formula	symmetry	system	theory	remark	result	expt.
fct CoPt	-	-	PBEsol+SOC	-	near-Fermi-level density of states (DOS, window half-width ≈ 0.2 eV) 1.134 states/eV per atom; largest local magnetic moment (spin contribution) 1.768 Bohr magnetons; max. abs. orbital moment on a single atom 0.090 Bohr magnetons	ordered moment = 1.7 μB (for Co, on a powder)
LaRu2GeSi	I4mm	-	HLE17	-	near-Fermi-level density of states (DOS, window half-width ≈ 0.2 eV) 0.526 states/eV per atom	-
lithium ruthenium oxide Li4RuO4	I4/m	-	PBEsol+SOC	-	near-Fermi-level density of states (DOS, window half-width ≈ 0.2 eV) 0.340 states/eV per atom; largest local magnetic moment (spin contribution) 1.870 Bohr magnetons; max. abs. orbital moment on a single atom 0.012 Bohr magnetons	-
intermetallic Nb2IrGa3	R-3m	-	LDA	-	near-Fermi-level density of states (DOS, window half-width ≈ 0.2 eV) 0.577 states/eV per atom	-
scandium titanium manganese oxide ScTi2MnO6	R3	-	MS0	-	near-Fermi-level density of states (DOS, window half-width ≈ 0.2 eV) 0.416 states/eV per atom; spin polarization near E_F 99.53 %; largest local magnetic moment (spin contribution) 4.503 Bohr magnetons	-
SnCN2	R-3m	on the lattice of ZnCN2	PBEsol	-	near-Fermi-level density of states (DOS, window half-width ≈ 0.2 eV) 0.154 states/eV per atom; ⟨v_F⟩ 6.972 10⁵ m/s	-
Pd2Ni3In2	C2/m	+3% shear strain between [100] and [010]	PBEsol	-	near-Fermi-level density of states (DOS, window half-width ≈ 0.2 eV) 0.708 states/eV per atom; E_strain 2.671 meV/atom; τ 2.042 GPa	-
Cu3FeSe2S2	Cmm2	-	BEEF-vdW	-	near-Fermi-level density of states (DOS, window half-width ≈ 0.2 eV) 0.388 states/eV per atom; spin polarization near E_F 92.94 %; largest local magnetic moment (spin contribution) 2.634 Bohr magnetons	-
intermetallic AuCu2Ag	I-4m2	-	BEEF-vdW	-	near-Fermi-level density of states (DOS, window half-width ≈ 0.2 eV) 0.286 states/eV per atom; ⟨v_F⟩ 11.48 10⁵ m/s	-
manganese cobalt silicide Mn2CoSi3	Cmmm	-	PBEsol	not the ground state	near-Fermi-level density of states (DOS, window half-width ≈ 0.2 eV) 0.741 states/eV per atom; spin polarization near E_F -42.47 %; largest local magnetic moment (spin contribution) 1.647 Bohr magnetons; magnetocrystalline anisotropy K per atom (K > 0 for an easy axis) -0.024 meV/atom; E_MCA/V (easy axis positive) -0.290 MJ/m³; orbital moment m_orb of the most strongly magnetic element 0.020 Bohr magnetons	-
intermetallic WCu4	I4/m	on the lattice of WNi4	PBEsol	-	near-Fermi-level density of states (DOS, window half-width ≈ 0.2 eV) 0.863 states/eV per atom; elastic tensor component C11 340.1 GPa; elastic tensor component C12 228.9 GPa; elastic tensor component C13 308.8 GPa; elastic tensor component C33 305.6 GPa; elastic tensor component C44 108.2 GPa	-
chromium silver sulfide CrAg3S4	P-43m	-	TASK	-	near-Fermi-level density of states (DOS, window half-width ≈ 0.2 eV) 0.464 states/eV per atom; spin polarization near E_F 63.27 %; largest local magnetic moment (spin contribution) 2.204 Bohr magnetons	-
Sc2SbS	R-3m	-	r²SCAN	-	near-Fermi-level density of states (DOS, window half-width ≈ 0.2 eV) 0.460 states/eV per atom; ⟨v_F⟩ 4.763 10⁵ m/s; G_VRH 53.09 GPa; Young's modulus E in the Hill approximation 131.4 GPa; elastic tensor component C11 142.4 GPa; elastic tensor component C12 39.86 GPa	-
Cu3Au-type TiPt3	-	+1% uniaxial strain along [001], other dimensions held	rMS-RPBEl	doubtful	near-Fermi-level density of states (DOS, window half-width ≈ 0.2 eV) 0.362 states/eV per atom; ⟨v_F⟩ 2.847 10⁵ m/s	-
intermetallic InBi	P4/nmm	-3.6% biaxial strain in the (100) plane	r2SCAN+D3(BJ)	-	near-Fermi-level density of states (DOS, window half-width ≈ 0.2 eV) 0.269 states/eV per atom	-
intermetallic PdHgCu3	C2/c	-	r²SCAN	-	near-Fermi-level density of states (DOS, window half-width ≈ 0.2 eV) 0.286 states/eV per atom	-
intermetallic Fe7Ir	I4/mmm	-	PBEsol	-	near-Fermi-level density of states (DOS, window half-width ≈ 0.2 eV) 0.898 states/eV per atom; spin polarization near E_F 29.68 %; largest local magnetic moment (spin contribution) 2.416 Bohr magnetons	-
intermetallic PdNi2In	P4/mmm	-	r²SCAN	-	near-Fermi-level density of states (DOS, window half-width ≈ 0.2 eV) 0.735 states/eV per atom; ⟨v_F⟩ 3.029 10⁵ m/s; spin polarization near E_F -67.23 %; largest local magnetic moment (spin contribution) 0.429 Bohr magnetons	-
intermetallic Ti2PdNi3Al2	P3m1	+2% uniaxial strain along [1-100]	PBEsol	-	near-Fermi-level density of states (DOS, window half-width ≈ 0.2 eV) 0.717 states/eV per atom; E_strain 3.203 meV/atom; uniaxial normal stress (compression negative) 3.786 GPa	-
intermetallic Sr2AuSn	Amm2	-	mBEEF	-	near-Fermi-level density of states (DOS, window half-width ≈ 0.2 eV) 0.648 states/eV per atom; ⟨v_F⟩ 3.569 10⁵ m/s	-
intermetallic Co3Cu3Al2	Amm2	+1.5% biaxial strain in the (001) plane	WC	-	near-Fermi-level density of states (DOS, window half-width ≈ 0.2 eV) 0.915 states/eV per atom; spin polarization near E_F -51.88 %; largest local magnetic moment (spin contribution) 0.975 Bohr magnetons	-
ThCr2Si2-type BaPd2As2	I4/mmm	at 3 GPa	optPBE-vdW	-	near-Fermi-level density of states (DOS, window half-width ≈ 0.2 eV) 0.447 states/eV per atom	-
ReMo2S3Se3	P3m1	-	LDA	-	near-Fermi-level density of states (DOS, window half-width ≈ 0.2 eV) 0.451 states/eV per atom	-
MgZnSSe	P2/m	at 6 GPa	r²SCAN	-	near-Fermi-level density of states (DOS, window half-width ≈ 0.2 eV) 0.114 states/eV per atom	-
intermetallic Zr3W3Ir2	Pmm2	-	r²SCAN	-	near-Fermi-level density of states (DOS, window half-width ≈ 0.2 eV) 0.637 states/eV per atom	-
Ta2HfS4Te2	P3m1	-	r2SCAN+D3(BJ)	-	near-Fermi-level density of states (DOS, window half-width ≈ 0.2 eV) 0.849 states/eV per atom	-
intermetallic V2RhPt	Cmmm	-	TPSS	-	near-Fermi-level density of states (DOS, window half-width ≈ 0.2 eV) 0.901 states/eV per atom; ⟨v_F⟩ 4.066 10⁵ m/s	-
BaPbSnBiO6	F-43m	-	PBEsol	-	near-Fermi-level density of states (DOS, window half-width ≈ 0.2 eV) 0.111 states/eV per atom	-
Zr2Ti4GeAs2	Amm2	at 1.5 GPa	AM05	-	near-Fermi-level density of states (DOS, window half-width ≈ 0.2 eV) 0.549 states/eV per atom	-
FeNbO3	R-3c	-	v2-sregTM	-	near-Fermi-level density of states (DOS, window half-width ≈ 0.2 eV) 0.567 states/eV per atom; spin polarization near E_F -93.45 %; largest local magnetic moment (spin contribution) 3.270 Bohr magnetons	-
intermetallic InTa3Bi5	P6/mmm	-2% biaxial strain in the (10-10) plane	r²SCAN	-	near-Fermi-level density of states (DOS, window half-width ≈ 0.2 eV) 0.495 states/eV per atom; E_strain 6.493 meV/atom; mean in-plane normal stress in the tension-positive convention -1.879 GPa	-
intermetallic Co3Ni3Cu	Cm	-	GAM	-	near-Fermi-level density of states (DOS, window half-width ≈ 0.2 eV) 1.109 states/eV per atom; spin polarization near E_F -75.01 %; largest local magnetic moment (spin contribution) 1.858 Bohr magnetons	-